{"formula": "Mn2GaAl", "sg": "Pmmm", "xc": "PET-OMat-S (machine-learned potential)", "volume per atom [Å3/atom]": 13.3}
{"formula": "rock-salt MgS", "sg": "Fm-3m", "case": "(001) face, 15.5 Å film", "xc": "AM05", "CBM depth below vacuum [eV]": 2.61}
{"formula": "LaNb2O8Y", "sg": "C2", "case": "Mo-for-Nb substitution (MoNb) (site 2 of 2), 1 in 4", "xc": "LDA", "calculated maximum bandgap in the neighbourhood of the Fermi energy [eV]": 2.736, "calculated energy gap between occupied and unoccupied states [eV]": 0.000}
{"formula": "hexagonal La2O3", "sg": "P-3m1", "case": "(0001) surface, 12.1 Å film", "experimental value": "La2O3 (C-form, Ia-3): optical gap = 5.6 eV (film, onset of strong absorption, UV absorption edge)", "xc": "PBE", "calculated lowest direct band-gap energy E_dir [eV]": 4.120}
{"formula": "BiSbTe3", "sg": "R3m", "case": "ultrathin sheet, 1 layer", "xc": "HSEsol", "calculated bandgap [eV]": 1.12}
{"formula": "BaClH", "sg": "P4/nmm", "experimental value": "volume = 23.32 Å³/atom (diffraction)", "xc": "PBEsol", "volume per atom [Å3/atom]": 22.3}
{"formula": "MoO6W", "sg": "Pm", "xc": "vdW-DF-C09", "remark": "doubtful", "directionally averaged hole effective mass (harmonic mean) [m_0]": 1.685}
{"formula": "α-quartz GeO2", "case": "(0001) face, 9.6 Å film", "xc": "HSE06@PBE", "CBM depth below vacuum [eV]": 4.35}
{"formula": "B2CSe", "sg": "R3m", "case": "ultrathin sheet, 1 layer", "xc": "rev-vdW-DF2", "remark": "doubtful", "CBM depth below vacuum [eV]": 3.82}
{"formula": "Hg3S2Se2Zn", "sg": "Pm", "xc": "PBEsol", "remark": "doubtful", "shear modulus (VRH average) [GPa]": 17.37, "Young's modulus E in the Hill approximation [GPa]": 47.42, "Voigt-Reuss-Hill Poisson ratio ν_VRH": 0.365, "longitudinal acoustic velocity (polycrystalline average) [km s⁻¹]": 3.359, "transverse sound velocity vt of the polycrystalline aggregate [km s⁻¹]": 1.549, "ΘD (elastic) [K]": 176.5}
{"formula": "Ge2P2Te", "sg": "P-3m1", "case": "ultrathin sheet, 2 layers", "xc": "PBE+D3(BJ)", "density of states within about 0.2 eV of the Fermi energy [states/eV per atom]": 0.395}
{"formula": "cubic Rb2S", "case": "(111) face, 13.6 Å film", "xc": "PBE", "surface energy σ [J m⁻²]": 0.15}
{"formula": "I3Sb", "case": "ultrathin sheet", "xc": "PBEsol", "CBM depth below vacuum [eV]": 3.92}
{"formula": "C4Si3Ta", "sg": "P3m1", "case": "neutral Ta-on-Si antisite (TaSi) (site 1 of 3), 32-atom cell, from the pure elements", "xc": "LDA", "remark": "doubtful: it includes the strain energy of another functional's geometry", "defect formation enthalpy ΔHf [eV]": 1.84}
{"formula": "Mo3S2Se4", "case": "ultrathin sheet", "xc": "HSE06", "calculated bandgap [eV]": 1.98}
{"formula": "AlCoCu2", "sg": "R-3m", "case": "neutral Al vacancy (VAl), 36-atom cell", "xc": "PBEsol", "density of states within about 0.4 eV of the Fermi energy [states/eV per atom]": 0.683, "spin polarization around the Fermi energy [%]": -46.34, "total magnetic moment per cell [Bohr magnetons]": 14.13, "max. atomic spin moment ms [Bohr magnetons]": 1.635}
{"formula": "Cu2Zn", "sg": "Cmcm", "case": "(001) face, 7.4 Å film", "xc": "revPBE+D3(BJ)", "calculated bandgap [eV]": 0.00}
{"formula": "rhombohedral Cl3Cr", "case": "neutral Cr vacancy (VCr), 32-atom cell", "xc": "LDA", "total magnetic moment per cell [Bohr magnetons]": 18, "max. atomic spin moment ms [Bohr magnetons]": 3.092}
{"formula": "Al2CS", "sg": "P3m1", "case": "(11-20) surface, 3.4 Å film", "xc": "PBEsol", "CBM depth below vacuum [eV]": 3.52}
{"formula": "C2NbTa", "sg": "R-3m", "case": "neutral C vacancy (VC), 28-atom cell", "xc": "PBEsol", "average outward displacement of the defect's nearest neighbors [angstrom]": 0.098, "maximum atomic displacement in the host lattice [angstrom]": 0.104}
{"formula": "CSi5", "sg": "Amm2", "xc": "AM05", "remark": "doubtful: it includes the strain energy of another functional's geometry", "formation energy [eV per atom]": 0.28}
{"formula": "ScAlN2", "sg": "P4/mmm", "xc": "HSE06", "calculated bandgap [eV]": 1.82}
{"formula": "Sn2Si3C2Ge3", "sg": "P1", "case": "In substituting for Sn (site 1 of 2), 1 in 6", "xc": "PBE", "substitutional energy [eV]": -0.07}
{"formula": "SeTe7W4", "sg": "Pm", "case": "Mo-for-W substitution (MoW) (site 1 of 4), 1 in 8", "xc": "rev-vdW-DF2", "calculated maximum bandgap in the neighbourhood of the Fermi energy [eV]": 0.769, "calculated energy gap between occupied and unoccupied states [eV]": 0.769}